Computed values

| formula | symmetry | system | experiment | theory | remark | result |
|---|---|---|---|---|---|---|
| ReV3 | Fm-3m | - | - | r2SCAN | - | λep 0.494; electron mean free path at 300 K 6.744 nm |
| GeIn3La2 | Pmm2 | - | - | r2SCAN | doubtful | electronic density of states near the Fermi level (within about 0.2 eV) 0.422 states/eV per atom |
| Al3Fe4GaGe4 | I4mm | - | - | SevenNet-l3i5 (machine-learned potential) | - | E_f -0.24 eV/atom |
| Ga3Mg2SiY6 | I4mm | -2.4% biaxial strain in the (001) plane, other dimensions held | - | SCAN | - | electronic density of states near the Fermi level (within about 0.4 eV) 0.584 states/eV per atom |
| AlCdPS | R3m | - | - | PBEsol | - | cell volume per atom 22.2 Å³/atom |
| MnRh | Pm-3m | +2.4% biaxial strain in the (110) plane | unstrained MnRh (Pm-3m): volume 14.10 Å³/atom (diffraction) | r2SCAN+rVV10 | - | cell volume per atom 14.1 Å³/atom |
| BaGa2GeMn | P4/mmm | +2.4% biaxial strain in the (100) plane | - | HSE06 | - | calculated bandgap energy 0.00 eV |
| Co4Si7Sn | P-43m | - | - | PET-OMAD-S (machine-learned potential) | - | cell volume per atom 13.4 Å³/atom |
| AlN6Sc5 | Cmmm | - | - | HSE06 | - | cell volume per atom 10.9 Å³/atom |
| CdLiNaO2 | P3m1 | -1.5% biaxial strain in the (11-20) plane | - | PBEsol | - | frequency of the lowest Γ-point optical mode (negative values denote imaginary frequencies) 119.7 cm⁻¹ |
| C4Mo2VW | Pmm2 | - | - | HSE06 | - | calculated bandgap energy 0.00 eV |
| CHf3N3W | Amm2 | - | - | MACE-MPA-0 (machine-learned potential) | without LO-TO splitting | maximum zone-center phonon frequency (no LO-TO splitting) 563 cm⁻¹ |
| MgNb2Ni3 | P4/mmm | - | - | r2SCAN | - | electronic density of states near the Fermi level (within about 0.2 eV) 0.680 states/eV per atom |
| AlGePt2Sr | I-4m2 | - | - | PBEsol | - | electronic density of states near the Fermi level (within about 0.2 eV) 0.467 states/eV per atom; Voigt–Reuss–Hill shear modulus 30.21 GPa; Hill-averaged Young's modulus 82.76 GPa; elastic modulus C11 142.2 GPa; elastic modulus C12 78.72 GPa; elastic modulus C13 92.48 GPa |
| GeIr | P2_13 | - | GeIr (Pnma): volume 15.37 Å³/atom (diffraction) | rMS-RPBEl | - | cell volume per atom 14.4 Å³/atom |
| Cu3Ti2 | C2/m | - | - | PBEsol | - | electronic density of states near the Fermi level (within about 0.2 eV) 0.751 states/eV per atom; Voigt–Reuss–Hill shear modulus 47.94 GPa; Hill-averaged Young's modulus 129.7 GPa; free-carrier plasma energy averaged over all directions 3.131 eV; orientationally averaged ρλ figure of merit 14.30 10⁻¹⁶ Ω m²; VRH Poisson's ratio 0.352 |
| BaO8S2Sr | R-3 | - | - | HSE06 | - | cell volume per atom 14.9 Å³/atom |
| Ag3BiSe4 | P-43m | - | - | HSE06 | - | cell volume per atom 28.6 Å³/atom |
| Ba6Bi3Br2I | C2/m | - | - | r2SCAN | - | Ba-site bond length averaged over the 6 nearest neighbours 3.562 angstrom |
| AlPbO3 | P-31m | - | - | MS-B86bl | doubtful: the gap is so narrow that the bands may be inverted | hole effective mass mh* harmonically averaged over directions 0.091 m₀ |
| GaOSc2Y | P4/mmm | - | - | PBEsol | - | K0 105 GPa |
| AlNbO4 | Cmmm | - | - | r2SCAN | - | conduction-band effective mass 0.92 m₀ |
| K2Li2O4Th | C2/m | -0.75% biaxial strain in the (001) plane | - | PBEsol | - | low-frequency dielectric constant 10.0 |
| BaAu2 | P6/mmm | - | volume 27.44 Å³/atom (diffraction) | PBEsol | - | cell volume per atom 27.2 Å³/atom |
| F2Hg | Pnma | +2% uniaxial strain along [100] | - | PBEsol | - | frequency of the lowest Γ-point optical mode (negative values denote imaginary frequencies) 34.48 cm⁻¹ |
| Zn4SeTe3 | Amm2 | - | - | M06-HF | - | calculated bandgap energy 6.88 eV |
| CdCu4S4Se | R3m | - | - | r2SCAN | - | density ρ 4.992 g/cc; average nearest-neighbor distance ⟨dNN⟩ 2.288 angstrom; lattice parameter along the a axis 3.721 angstrom; lattice parameter c 47.74 angstrom; Cu-site bond length averaged over the 4 nearest neighbours 2.268 angstrom |
| Ni3PdC | Pm-3m | - | - | PBEsol | - | frequency of the lowest Γ-point optical mode (negative values denote imaginary frequencies) -96.53 cm⁻¹ |
| GaLa3O12Sc4 | P-1 | - | - | vdW-DF-C09 | - | calculated bandgap energy 2.93 eV |
| TaNi2Si2 | I4/mmm | - | - | PBEsol | - | K0 218 GPa |
| MgS2Zn | Pna2_1 | - | - | r2SCAN | - | cell volume per atom 21.1 Å³/atom |
| Au2Pd3Zr | Cmmm | - | - | EAM (force field) | - | K0 145 GPa |